Simulation summary

Within HSE06, SnB2TiS6 [No. 148] (remark: without LO-TO splitting) is found to have an ω_max(Γ) of 832 cm-1. CrWTa4 [No. 123] was studied in PBEsol (remark: without LO-TO splitting), where its ω_max(Γ) equals 237 cm-1. Within PBEsol, NiCo4Sc5 [No. 123] (+1.6% uniaxial deformation along [100]) (remark: without LO-TO splitting) is found to have an ω_max(Γ) of 308 cm-1. Within PET-OMAD-S (machine-learned potential), dicobalt nitride [No. 58] (under +5.4% shear between [001] and [100]) (remark: without LO-TO splitting) is found to have an ω_max(Γ) of 656 cm-1. Within PBEsol, RbCsPtC2 [P3m1] (remark: without LO-TO splitting) is found to have an ω_max(Γ) of 1809 cm-1. RbK2OCl [P4/mbm] was studied in PBEsol (remark: without LO-TO splitting), where its ω_max(Γ) equals 289 cm-1. NaO2Cl [No. 15] (+1% uniaxial deformation along [001]) was studied in r²SCAN (remark: without LO-TO splitting), where its ω_max(Γ) equals 840 cm-1. AlZn [No. 166] was studied in PBEsol (remark: without LO-TO splitting), where its ω_max(Γ) equals 283 cm-1. lithium niobite [No. 194] ((10-10)-plane biaxial strain: -1%) was studied in SOGGA (remark: without LO-TO splitting), where its ω_max(Γ) equals 717 cm-1. Within r²SCAN, ordered Cd0.5Hg0.5Te [No. 156] (remark: without LO-TO splitting) is found to have an ω_max(Γ) of 139 cm-1. Within PBEsol, RaAg2SiS4 [No. 121] (remark: without LO-TO splitting) is found to have an ω_max(Γ) of 503 cm-1. Within rigid-ion Morse (force field), 2H-CuAlO2 [P63/mmc] (-0.8% biaxial strain in the (10-10) plane) (remark: without LO-TO splitting) is found to have an ω_max(Γ) of 1016 cm-1. In experiments on unstrained CuAlO2 (rhombohedral delafossite, R-3m), the highest zone-centre phonon is 767.2 cm⁻¹ (Raman spectroscopy).